When Zn3LuCsTe5 in No. 160 is calculated with PBEsol, at 300 K with vibrations, the atomic volume at 300 K with phonon contributions (PBEsol) is 31.64 Å^3/atom.
We ran PBEsol, at 300 K with vibrations on NaRbSiF6 in No. 216 and found that its atomic volume at 300 K with phonon contributions (PBEsol) is 15.37 Å^3/atom.
We ran PBEsol, at 300 K with vibrations on potassium peroxide in No. 64 and found that its atomic volume at 300 K with phonon contributions (PBEsol) is 19.08 Å^3/atom. In the lab, it shows a volume of 19.10 Å³/atom (diffraction).
We ran PBEsol, at 300 K with vibrations on HfTi2B6 in P6/mmm and found that its atomic volume at 300 K with phonon contributions (PBEsol) is 8.92 Å^3/atom.